With r²SCAN, we obtain for PbAl2S4 [I422] a volume per atom of 23.3 Å³ per atom.

Calculations on hexagonal MoNb4N5 [P-6m2] with HSE yield a lowest optical-branch frequency at the BZ center (negative for an imaginary mode) of 115.5 cm^-1.

Calculations on orthorhombic ordered In0.25Ga0.5Al0.25Sb [Amm2] with r²SCAN yield a crystallographic density D_x of 5.221 g/cm3, an avg. NN distance r_NN of 2.682 Å, an a of 4.418 Å, a lattice parameter b of 8.835 Å, a unit-cell edge length c of 12.52 Å and a mean distance between the antimony site and the 4 closest atoms of 2.708 Å.

With PET-OMAD-S (machine-learned potential), we obtain for tetragonal CuAl2AsS2 [I-4m2] an elastic modulus C44 of 43.47 GPa, a ν (Hill average) of 0.323, a polycrystalline longitudinal elastic wave velocity v_l of 5.846 km s⁻¹, a polycrystalline shear wave velocity of 2.993 km s⁻¹ and a Debye temperature Θ_D from the average sound velocity of 370.6 K.

Calculations on monoclinic RbKAuAs [P21/m] (-0.75% biaxial strain in the (010) plane) with GGA-PBEsol yield an E_strained − E_unstrained of 0.498 meV atom⁻¹ and an average in-plane stress (tensile positive) of -0.346 GPa.

Calculations on cubic ordered Ta0.25Nb0.75CoSi [P-43m] with GAM yield a bulk elastic modulus of 212 GPa.

With PET-MAD-S 1.6+D3(BJ) (machine-learned potential), we obtain for trigonal ordered Hg0.5Zn0.5S0.5Se0.5 [P3m1] a volume per atom of 23.9 Å³ per atom.

Calculations on Hf3MnO [Pm-3m] with revTPSS yield an average DOS within approximately ±0.2 eV of the Fermi level of 0.618 states/eV per atom, a spin polarization ratio near the Fermi energy of -13.91 % and a maximum site-projected spin moment of 3.161 μB.

Calculations on rhombohedral KLiTlSb [R3m] with AM05 yield an elastic modulus C33 of 17.74 GPa, an elastic modulus C44 of 6.33 GPa, a ν (Hill average) of 0.276, a polycrystalline longitudinal elastic wave velocity v_l of 2.403 km s⁻¹, a polycrystalline shear wave velocity of 1.336 km s⁻¹ and a Debye temperature Θ_D from the average sound velocity of 138.8 K.

Calculations on hexagonal LaPtCu4 [P-6m2] (on the lattice of SrPtCu4) with r²SCAN yield a bulk resistivity at room temperature of 22.2 uOhm cm.

With PET-OMAD-S (machine-learned potential), we obtain for trigonal RuPt2 [P-3m1] a bulk elastic modulus of 283 GPa.

Calculations on RuAsP [Pmn21] with PET-OMat-S+D3(BJ) (machine-learned potential) yield a polycrystalline shear modulus in the Voigt-Reuss-Hill approximation of 119.1 GPa, an E_Hill of 291.8 GPa, a ν (Hill average) of 0.225, a polycrystalline longitudinal elastic wave velocity v_l of 6.720 km s⁻¹, a polycrystalline shear wave velocity of 4.001 km s⁻¹ and a Debye temperature Θ_D from the average sound velocity of 530.0 K.

With r²SCAN, we obtain for tetragonal CaCuGa6 [P4/mmm] a volume per atom of 18.3 Å³ per atom.

Calculations on 4H-SiC (-2.4% biaxial strain in the (0001) plane) with GGA-PBEsol yield a volume per atom of 9.9 Å³ per atom. When unstrained SiC (R3m) is measured, the volume is 10.36 Å³/atom (diffraction).

With GGA-PBEsol, we obtain for monoclinic KRbIn2As2O [Cm] a volume per atom of 26.3 Å³ per atom.

With rVV10, we obtain for monoclinic Bi3SbS4Te2 [Cm] an effective mass of electrons of 0.31 m_0.

Calculations on rhombohedral InB4NP4 [R3m] with PET-MAD-S 1.6 (machine-learned potential) (remark: without LO-TO splitting) yield a maximum zone-center phonon frequency (no LO-TO splitting) of 918 cm^-1.

With DFT-LDA, we obtain for orthorhombic Ag2SiS3 [Imm2] a volume per atom of 19.9 Å³ per atom.

With AK13, we obtain for tetragonal BeZnSi2Sb4 [I-4] an average ε_∞ of 11.91 and a n_∞ (orientational average) of 3.451.

With Stillinger-Weber (force field), we obtain for trigonal Cd2Zn4S3Se3 [P3m1] (+1% biaxial strain in the (10-10) plane) a lowest optical-branch frequency at the BZ center (negative for an imaginary mode) of 40.96 cm^-1.

With HSE, we obtain for monoclinic Gd2Si2O7 [C2/m] (at 20 GPa) (remark: without LO-TO splitting) a maximum zone-center phonon frequency (no LO-TO splitting) of 1083 cm^-1.

With optPBE-vdW, we obtain for TiNiCu2 [P4/nmm] an average DOS within approximately ±0.2 eV of the Fermi level of 0.525 states/eV per atom.

With vdW-DF, we obtain for tetragonal MgInBr2Cl [P4/mmm] a volume per atom of 30.7 Å³ per atom.

Calculations on monoclinic MoPt2S6 [C2/m] with r²SCAN+rVV10 yield a net magnetic moment μ of 0.22 μB/atom.